Computed values

PBEsol predicts that a 2D form of CuSn5O6 has a D(E) averaged from about 0.2 eV below to about 0.2 eV above E_F of 0.067 states/eV per atom.
r2SCAN gives Ce2GaSb4As [I4mm] (under biaxial strain of -2.4% in the (001) plane) a D(E) averaged from about 0.2 eV below to about 0.2 eV above E_F of 0.974 states/eV per atom, a strain energy per atom of 10.35 meV per atom and a direction-averaged in-plane stress σ_ip (positive for tension) of -2.734 GPa.
LDA gives AuCu2Sn [Pmmn] (+1.12% shear deformation between [001] and [010]) a D(E) averaged from about 0.2 eV below to about 0.2 eV above E_F of 0.263 states/eV per atom.
rSCAN gives Na3SbTe4 [Pm-3m] (remark: doubtful) a D(E) averaged from about 0.2 eV below to about 0.2 eV above E_F of 0.800 states/eV per atom.
LAK predicts that NbReSSe3 [P3m1] has a D(E) averaged from about 0.2 eV below to about 0.2 eV above E_F of 0.718 states/eV per atom.
AM05 predicts that RuNi [R-3m] has a D(E) averaged from about 0.2 eV below to about 0.2 eV above E_F of 1.404 states/eV per atom and a mean Fermi velocity ⟨v_F⟩ of 3.514 10⁵ m/s.
PBE predicts that YNbPdZn [Pm] has a D(E) averaged from about 0.2 eV below to about 0.2 eV above E_F of 1.010 states/eV per atom and a mean Fermi velocity ⟨v_F⟩ of 1.790 10⁵ m/s.
PBE+SOC gives SnHgSeTe [Pmm2] (+3% uniaxial strain along [010]) a D(E) averaged from about 0.2 eV below to about 0.2 eV above E_F of 0.186 states/eV per atom, a mean Fermi velocity ⟨v_F⟩ of 6.120 10⁵ m/s, a strain energy per atom of 6.749 meV per atom and an applied uniaxial stress (σ > 0 for tension) of 2.201 GPa.
PBE predicts that Cu2BiSb [P-6m2] (under biaxial strain of -1% in the (0001) plane) has a D(E) averaged from about 0.2 eV below to about 0.2 eV above E_F of 0.419 states/eV per atom, a mean Fermi velocity ⟨v_F⟩ of 7.916 10⁵ m/s and a strain energy per atom of 2.224 meV per atom.
PBEsol predicts that Mo2TiN3 [P-3m1] (1.5 GPa) has a D(E) averaged from about 0.2 eV below to about 0.2 eV above E_F of 0.494 states/eV per atom.
PBEsol gives ordered Sn0.125Ge0.875 [P-43m] (remark: doubtful) a D(E) averaged from about 0.2 eV below to about 0.2 eV above E_F of 0.035 states/eV per atom.
revPBE gives ordered Hg3P0.5As0.5 [P-6m2] (0.5 GPa) a D(E) averaged from about 0.2 eV below to about 0.2 eV above E_F of 0.464 states/eV per atom.
rSCAN predicts that hcp Nb [P6_3/mmc] has a D(E) averaged from about 0.2 eV below to about 0.2 eV above E_F of 1.332 states/eV per atom.
LDA gives Cu2SiPAs [P4mm] (remark: doubtful) a D(E) averaged from about 0.2 eV below to about 0.2 eV above E_F of 0.315 states/eV per atom.
PBEsol predicts that Fe [Fm-3m] (remark: doubtful) has a D(E) averaged from about 0.2 eV below to about 0.2 eV above E_F of 1.629 states/eV per atom, a mean Fermi velocity ⟨v_F⟩ of 3.750 10⁵ m/s, a direction-averaged Drude plasma frequency of 8.527 eV and a ρ_0λ averaged over transport directions of 3.068 10⁻¹⁶ Ω m². In the lab, Fe (Im-3m) shows a plasma energy of 4.09 eV (by Drude fit to optical constants).
LDA gives IrCuAl2 [P4/mmm] a D(E) averaged from about 0.2 eV below to about 0.2 eV above E_F of 0.286 states/eV per atom.
LDA gives WTiC [R3m] a D(E) averaged from about 0.2 eV below to about 0.2 eV above E_F of 0.715 states/eV per atom and a mean Fermi velocity ⟨v_F⟩ of 2.622 10⁵ m/s.
PBE gives NiZnS2 [C2/m] (remark: doubtful) a D(E) averaged from about 0.2 eV below to about 0.2 eV above E_F of 0.142 states/eV per atom.
PBEsol predicts that SrTiPt2Ga2 [Imm2] (0.5 GPa) has a D(E) averaged from about 0.2 eV below to about 0.2 eV above E_F of 0.671 states/eV per atom.
PBEsol gives AuSn8Sb [C222] (+4.5% biaxial strain in the (100) plane, other dimensions held) (remark: doubtful) a D(E) averaged from about 0.2 eV below to about 0.2 eV above E_F of 0.540 states/eV per atom.
PBE predicts that Mo2Cu [Fm-3m] has a D(E) averaged from about 0.2 eV below to about 0.2 eV above E_F of 0.904 states/eV per atom and a mean Fermi velocity ⟨v_F⟩ of 4.588 10⁵ m/s.
WC gives NbC2 [P6/mmm] (on the lattice of NbB2) a D(E) averaged from about 0.2 eV below to about 0.2 eV above E_F of 0.507 states/eV per atom and a mean Fermi velocity ⟨v_F⟩ of 7.625 10⁵ m/s.
rev-vdW-DF2 predicts that NbMoN2 [P-6m2] (at 2.5 GPa) has a D(E) averaged from about 0.2 eV below to about 0.2 eV above E_F of 0.396 states/eV per atom.
r2SCAN predicts that Sr2Pd2In [C2/c] (uniaxial [001] strain of +1.6%) has a D(E) averaged from about 0.2 eV below to about 0.2 eV above E_F of 0.384 states/eV per atom.
PBE gives a 2D form of NbSSe (biaxially strained in plane by +3%) a D(E) averaged from about 0.2 eV below to about 0.2 eV above E_F of 1.035 states/eV per atom, a strain energy per atom of 23.48 meV per atom and a mean normal membrane stress (tension positive) of 3.446 N/m.
rSCAN predicts that Ba2PbSnO6 [P4/mmm] has a D(E) averaged from about 0.2 eV below to about 0.2 eV above E_F of 0.185 states/eV per atom.
PBEsol predicts that InBi [P4/nmm] has a D(E) averaged from about 0.2 eV below to about 0.2 eV above E_F of 0.293 states/eV per atom and a mean Fermi velocity ⟨v_F⟩ of 6.447 10⁵ m/s.
vdW-DF-cx predicts that Pt5TlPb [P4/mmm] has a D(E) averaged from about 0.2 eV below to about 0.2 eV above E_F of 0.434 states/eV per atom.
PBEsol predicts that TiZr2N3 [P-3m1] has a D(E) averaged from about 0.2 eV below to about 0.2 eV above E_F of 0.340 states/eV per atom, a direction-averaged Drude plasma frequency of 7.259 eV, an intraband plasma frequency ω_p (E ∥ ab) of 7.080 eV, an intraband plasma frequency ω_p (E ∥ c) of 7.604 eV, a ρ_0λ averaged over transport directions of 7.466 10⁻¹⁶ Ω m² and a basal-plane ρλ of 7.592 10⁻¹⁶ Ω m².
GFN1-xTB (tight binding) predicts that a 2D form of ordered NbSe1.5S0.5 has a D(E) averaged from about 0.2 eV below to about 0.2 eV above E_F of 1.369 states/eV per atom and an average in-plane Young's modulus of the sheet of 26.50 N/m.
LAK gives CSi3 [P3m1] a D(E) averaged from about 0.2 eV below to about 0.2 eV above E_F of 0.173 states/eV per atom and a mean Fermi velocity ⟨v_F⟩ of 5.051 10⁵ m/s.
LAK gives PdSi [P2_13] a D(E) averaged from about 0.2 eV below to about 0.2 eV above E_F of 0.290 states/eV per atom.